Calculated properties

## hexagonal intermetallic Mn2Al (P-62m)
PBEsol results
volume: 11.9 Å³ per atom

## orthorhombic intermetallic Cr3Au5 (Cmmm)
PBEsol results
remark: not the ground state
volume: 16.3 Å³ per atom

## orthorhombic rubidium scandium gallium fluoride RbScGaF7 (Amm2), +1.2% uniaxial strain parallel to [001]
r²SCAN results
volume: 13.6 Å³ per atom

## 6R-tantalum(IV) selenide (R3m), (0001) biaxial strain, ε = -0.5%
r2SCAN+rVV10 results
volume: 21.8 Å³ per atom
experiment: unstrained TaSe2 (P63/mmc): volume 21.58 Å³/atom (diffraction)

## hexagonal SnAt2 (P63mc)
r2SCAN+rVV10 results
volume: 43.0 Å³ per atom

## trigonal HfSn4S4Se6 (P3m1), (0001) biaxial strain, ε = +1%
SevenNet-0+D3(BJ) (machine-learned potential) results
volume: 24.0 Å³ per atom

## hexagonal scandium germanide Sc5Ge3 (P63/mcm), +2.4% uniaxial strain parallel to [1-100]
r²SCAN results
volume: 20.4 Å³ per atom

## Cu2HgSnTe4 (Aem2)
HSE06 results
volume: 30.3 Å³ per atom

## tetragonal mercury tantalum oxide HgTa2O6 (P42/mnm)
BEEF-vdW results
volume: 13.3 Å³ per atom

## cubic copper vanadium oxide CuVO3 (Im-3), (001) biaxial strain, ε = -3%
PBEsol results
volume: 8.9 Å³ per atom

## trigonal Ti3VSe3Te5 (P3m1)
r2SCAN+rVV10 results
volume: 25.6 Å³ per atom

## BaCd2P2 (P-3m1), -3% biaxial strain in the (11-20) plane
PET-OMAD-S (machine-learned potential) results
volume: 23.8 Å³ per atom

## monoclinic Ga2Al8P4Sb5As (C2), (001) biaxial strain, ε = +1%
HSE06 results
volume: 25.1 Å³ per atom

## tetragonal Sr2CaPBi (P4/mmm)
r2SCAN+D4 results
volume: 35.8 Å³ per atom

## cubic calcium rhodium arsenide CaRhAs (P213), P = 4 GPa
LDA results
volume: 19.8 Å³ per atom

## orthorhombic C2Cl4N3P (Cmcm), P = 2 GPa
rVV10 results
volume: 17.3 Å³ per atom

## MnCoN2 (I-42d)
PBEsol results
volume: 9.3 Å³ per atom

## tetragonal mercuric sulfide (P42/mnm)
PBEsol results
volume: 26.8 Å³ per atom
experiment: HgS (F-43m): volume 25.05 Å³/atom (diffraction)

## cubic vanadium disilicide (Fm-3m)
MACE-MPA-0 (machine-learned potential) results
volume: 14.7 Å³ per atom
experiment: VSi2 (P6422): volume 12.82 Å³/atom (diffraction)

## Cd2Pb3Sn3S8 (Pmm2)
r²SCAN results
volume: 24.4 Å³ per atom

## monoclinic germanium (C2/m)
PBEsol results
volume: 23.8 Å³ per atom
experiment: Ge (Fd-3m): volume 22.63 Å³/atom (diffraction)

## tetragonal ordered Ta2Se0.25S0.75 (I4mm), P = 3 GPa
rev-vdW-DF2 results
volume: 16.9 Å³ per atom

## orthorhombic RuF2Br2 (Cmmm)
rVV10 results
remark: not the ground state
volume: 20.0 Å³ per atom

## rhombohedral MgCd4S3Te2 (R3m), +1.5% uniaxial strain parallel to [0001]
PBEsol results
volume: 28.3 Å³ per atom

## trigonal cesium indium bismuth hydride CsInBiH (P3m1)
LDA results
volume: 30.6 Å³ per atom

## tetragonal intermetallic FePd4Ni4 (I4/mmm), (110) biaxial strain, ε = +1.5%
EAM (force field) results
volume: 13.0 Å³ per atom

## ZrI2 (R3m)
rev-vdW-DF2 results
volume: 30.5 Å³ per atom
experiment: ZrI2 (P21/m): volume 31.61 Å³/atom (diffraction)

## hexagonal scandium monoarsenide (P63/mmc)
OFR2 results
volume: 20.7 Å³ per atom
experiment: ScAs (Fm-3m): volume 20.39 Å³/atom (diffraction)

## orthorhombic lanthanum rhodium silicide LaRhSi2 (Cmcm)
r²SCAN results
volume: 19.3 Å³ per atom

## rhombohedral intermetallic Zr2VFe3 (R-3m), moments aligned ↑↑↓
PBEsol results
volume: 13.9 Å³ per atom

## monoclinic In2AlTeSe2 (Cm), (001) biaxial strain, ε = -1%
PET-OMAD-S+D3(BJ) (machine-learned potential) results
volume: 27.3 Å³ per atom

## monoclinic intermetallic Y6Ag4AlGa (C2/m), (010) biaxial strain, ε = +0.8%
HSE06 results
volume: 24.2 Å³ per atom